Calculated properties

Task: estimate the HLE17 result for BeZn4S3Se2 in R3m.
Answer: calculated energy gap 2.6 eV

Q: What does HSE06+D3 give for HfSe3 in P21/m?
A: The calculated energy gap is 1.0 eV.
Experiment gives it a band gap of 1.02 eV.

Task: estimate the r²SCAN result for tetragonal InTe in I4/mcm (+1.6% uniaxial strain along [001]) (remark: doubtful: the gap is so narrow that the bands may be crossed or inverted).
Answer: calculated energy gap 0.1 eV
Experiment gives unstrained InTe (I4/mcm) a band gap of 0.22 eV (polycrystal, optical absorption).

Task: estimate the r²SCAN result for BiBrCa4Te2 in I4/mmm, tetragonal.
Answer: calculated energy gap 1.4 eV